C1b MnNiSb by PBEsol → lattice parameter a 5.817 Å; vs measured: a = 5.925 Å (C1b half-Heusler)
ilmenite-type manganese metatitanate by r²SCANh → lattice parameter a 5.114 Å, c 14.231 Å; vs measured: a = 5.139, c = 14.286 Å (powder)